DFT results

Calculations on C28H30O2S2 (space group P-1) with PET-OMat-S+D3(BJ) (machine-learned potential) yield a mean atomic volume of 9.2 A^3/atom. In the lab, it shows a volume of 9.95 Å³/atom (293 K, diffraction).
With HSE06, we obtain for In5C3As (space group P63mc) (remark: doubtful: it includes the strain energy of another functional's geometry) an E$_{f}$ of 0.77 eV/atom.
With rVV10, we obtain for As3SeS2Cl3 (space group P1) (P1 order with 53% unlike pairs) an E$_{f}$ of -0.50 eV/atom.
With LDA, we obtain for AuCu2GeTe4 (space group Fmm2) a density of electronic states g(E) within roughly 0.4 eV on either side of the Fermi level of 0.441 states/eV per atom.
Calculations on Co$_{2}$CaGe$_{2}$ (space group I4/mmm) (lattice fixed to that of GdCo$_{2}$Ge$_{2}$) with LDA+U yield a density of electronic states g(E) within roughly 0.4 eV on either side of the Fermi level of 0.564 states/eV per atom.
Calculations on Cd$_{3}$MgSeTe$_{3}$ (space group P3m1) with HSE06 yield a strong-absorption edge at α = 10 × 10⁴ cm⁻¹ of 3.121 eV, an optical reflectivity at a wavelength of 589 nm of 19.95 %, a n(589 nm) of 2.608, an extinction coefficient at 589 nm of 0.120, a n(193 nm) of 2.087 and an extinction coefficient at 193 nm of 2.200.
Calculations on TiBr2I2 (space group Cmmm) with CAM-B3LYP yield a computed bandgap energy of 4.01 eV.
Calculations on Cd4Zn2S3Te3 (space group Cm) (+1% biaxial strain in the (001) plane) with HSE06 yield a lattice constant a of 23.01 Å, a b of 4.297 Å, a unit cell dimension c of 6.872 Å, a ρ$_{calc}$ of 5.179 g/cm³, an average distance from each atom to its closest neighbor of 2.551 Å and a shortest S–X distance (X in the first shell) of 2.431 Å.